Computed values

Q: What does HSE06 give for tetragonal Co₂GaHf (P4/mmm)?
A: The lowest zone-center optical phonon frequency (negative if imaginary) is 106.2 cm-1.

Task: estimate the BLYP result for Mg2GeO4 (Fd-3m).
Answer: lowest zone-center optical phonon frequency (negative if imaginary) 196.5 cm-1

Task: estimate the r2SCAN result for YRu2Cu2C (P4/mmm) (on the lattice of YRu2Zn2C).
Answer: ρλ product along [001] 12.97 10⁻¹⁶ Ω m²

Task: estimate the PBEsol result for trigonal BaIrO₆Rh (P312) (uniaxial [0001] strain of +0.5%).
Answer: cell volume per atom 14.7 Å^3/atom

Q: What does TM give for orthorhombic HfN₂Nb (Pmm2)?
A: The E_form is -1.37 eV/atom.

Q: What does PBEsol give for tetragonal Cd₂MgSTe₂ (I4̄m2)?
A: The compression modulus is 45 GPa.

Q: What does PBEsol on HSE06 bands with spin–orbit coupling give for tetragonal Al₃PSb₂ (I4̄m2)?
A: The isotropic average of the electron mobility at T = 300 K is 1250 cm²/Vs, the mobility of electrons within the basal plane at T = 300 K is 1349 cm²/Vs, the electron mobility parallel to c at 300 K is 1051 cm²/Vs, the μn (∥ strain plane, avg., 300 K) is 1349 cm²/Vs, the out-of-plane electron mobility at 300 K under in-plane strain is 1051 cm²/Vs and the directionally averaged hole mobility at 300 K is 859.5 cm²/Vs.

Task: estimate the PET-OMat-S (machine-learned potential) result for cubic Li₂SiZn (F4̄3m).
Answer: lowest zone-center optical phonon frequency (negative if imaginary) 210.9 cm-1, orientation-averaged phonon thermal conductivity at 300 K 3.274 W/(m K) and directionally averaged lattice thermal conductivity at 300 K without isotope scattering 3.322 W/(m K)

Task: estimate the SOGGA result for trigonal BiBr₆CsMg (P312).
Answer: cell volume per atom 39.2 Å^3/atom

Q: What does GFN1-xTB (tight binding) give for trigonal Ga₂InN₃ (P3m1) (+2.4% (0001) biaxial strain)?
A: The ΔE vs. the undeformed cell is 8.703 meV atom⁻¹ and the average in-plane stress (σxx + σyy)/2 (tensile > 0) is 3.905 GPa.

Task: estimate the HSE06 result for tetragonal FLuSe (P4/nmm) (remark: doubtful: it includes the strain energy of another functional's geometry).
Answer: E_form -2.95 eV/atom

Q: What does SevenNet-0 (machine-learned potential) give for InGa3P2Sb2 (Amm2)?
A: The Voigt–Reuss–Hill shear modulus is 16.73 GPa, the Young's modulus (Voigt–Reuss–Hill average) is 44.85 GPa, the VRH Poisson's ratio is 0.341, the Vickers hardness predicted by an empirical model is 2.526 GPa, the polycrystalline P-wave velocity is 3.747 km s⁻¹ and the S-wave velocity of the polycrystalline material is 1.842 km s⁻¹.

Task: estimate the PBEsol result for trigonal N₄Nb₂TaZr (P3m1) (remark: without LO-TO splitting).
Answer: highest optical phonon frequency at Γ 667 cm-1

Q: What does r2SCAN give for hexagonal PRhSr (P6₃/mmc)?
A: The crystal density is 5.713 g/cm^3, the mean NN distance is 2.634 Å, the unit-cell parameter a is 4.010 Å, the c lattice constant is 9.247 Å and the mean Rh-site bond distance (CN = 3) is 2.315 Å.

Q: What does r²SCAN+rVV10 give for CdI2-type Te₂V (-4.5% (0001) biaxial strain)?
A: The net magnetic moment μ is 0.46 μ_B/atom.

Task: estimate the r2SCAN result for TaNbMoNi (F-43m).
Answer: crystal density 11.40 g/cm^3, mean NN distance 2.726 Å, unit-cell parameter a 6.296 Å and mean Ni-site bond distance (CN = 8) 2.726 Å

Task: estimate the PBEsol result for trigonal InN₆Sc₄Y (P3m1) (remark: doubtful).
Answer: mean high-frequency relative permittivity 10.92, orientation-averaged phonon thermal conductivity at 300 K 10.48 W/(m K), κph(300 K) perpendicular to the c axis 12.31 W/(m K), c-axis lattice thermal conductivity at 300 K 6.833 W/(m K), directionally averaged lattice thermal conductivity at 300 K without isotope scattering 10.49 W/(m K) and zero-frequency electronic refractive index (directional average) 3.304

Measurements on unstrained CaAg2Ge2 (I4/mmm) find a volume of 20.49 Å³/atom (diffraction).
Q: What does HSE06 give for CaAg2Ge2 (I4/mmm) (-1% uniaxial strain along [110])?
A: The cell volume per atom is 20.5 Å^3/atom.

Q: What does HSE06 give for orthorhombic AuIrPtTi (Pmmm)?
A: The cell volume per atom is 15.1 Å^3/atom.

Q: What does PBEsol+D3(BJ) give for monoclinic GeI₂Sr₄Te (P2/m)?
A: The E_form is -1.48 eV/atom.

Q: What does PET-OMat-S+D3(BJ) (machine-learned potential) give for lime (CaO) (uniaxial [110] strain of -1.5%)?
A: The lowest zone-center optical phonon frequency (negative if imaginary) is 266.7 cm-1.

Task: estimate the SevenNet-l3i5 (machine-learned potential) result for ZrAgGa2 (P4/mmm).
Answer: compression modulus 93 GPa

Q: What does LDA give for Au2In2TeSe3 (P1) (remark: doubtful: it includes the strain energy of another functional's geometry)?
A: The E_form is -0.19 eV/atom.

Q: What does r2SCAN give for rhombohedral MgPb₄Se₂Te₃ (R3m) (remark: without LO-TO splitting)?
A: The highest optical phonon frequency at Γ is 264 cm-1.